formula	space group	case	functional	result	lab value
orthorhombic YbCa	Pmmn	under uniaxial strain of -2.25% in the [100] direction	PBEsol	uniaxial stress (+ tensile, − compressive) -0.612 GPa	-
orthorhombic strontium zirconium trioxide	Cmcm	-	PBEsol	lattice parameter a 8.140 Å; cell length b 8.238 Å; c-axis lattice parameter 8.204 Å; density ρ 5.477 g/cm^3; avg. NN distance rNN 2.186 Å	SrZrO3 (Pnma): density 5.45 g/cm³
θ-TaN	P-6m2	-	PBE	bulk modulus B0 336 GPa	bulk modulus 351 GPa (powder, in situ high-pressure X-ray diffraction)
orthorhombic chromium(III) tantalate	Pmn21	FM state	PBEsol	magnetic moment 0.50 μB per atom	-
trigonal B3BiAsSb	P3m1	-	PET-OMat-S (machine-learned potential)	shear modulus (VRH average) 74.73 GPa; E_VRH 178.5 GPa; elastic stiffness constant C11 202.2 GPa; elastic stiffness constant C12 47.35 GPa; elastic stiffness constant C13 39.02 GPa; elastic stiffness constant C33 220.4 GPa	-
cubic potassium hexachloroniobate(V)	F-43m	+0.8% biaxial strain parallel to (001)	PBE+D3(BJ)	density ρ 2.413 g/cm^3; avg. NN distance rNN 2.503 Å; smallest first-neighbour distance of potassium 3.464 Å; maximum first-shell K–neighbour separation r_max 3.498 Å	-
rhombohedral Zn3CdO4	R3m	-1.5% biaxial strain parallel to (0001)	PBEsol	strain along the (0001) plane normal 1.289 %	-
rhombohedral P4Te3	R-3m	-	LDA	formation energy from the elements 0.16 eV/atom	-